Simulation summary

sodium yttrium fluoride (space group R-3m) by DFT-PBE => formation energy per atom -3.66 eV atom⁻¹ [experiment: NaYF4 (alloy, P-6): formation enthalpy -2311 kJ/mol (298 K, oxide melt solution calorimetry)]
WTiV2O8 (space group Pm) by DFT-PBE (remark: doubtful: it includes the strain energy of another functional's geometry) => formation energy per atom -2.44 eV atom⁻¹
Na2ZnGeO4 (space group C2221) by SCAN (remark: doubtful: it includes the strain energy of another functional's geometry) => formation energy per atom -1.90 eV atom⁻¹
ordered Bi2Se0.5S2.5 (space group Pm), nanosheet, 1 layer by r2SCAN+D4 => formation energy per atom -0.44 eV atom⁻¹
Pb2SeSO6, nanosheet by DFT-PBEsol => formation energy per atom -1.13 eV atom⁻¹
SbNbSe4 (space group P2/m) by DFT-PBE (remark: doubtful: it includes the strain energy of another functional's geometry) => formation energy per atom -0.48 eV atom⁻¹
LiMg2Sn (space group Cm) by PET-OMat-S (machine-learned potential) => formation energy per atom -0.13 eV atom⁻¹
PdPtSi (space group Pm) by DFT-PBE (remark: doubtful: it includes the strain energy of another functional's geometry) => formation energy per atom -0.67 eV atom⁻¹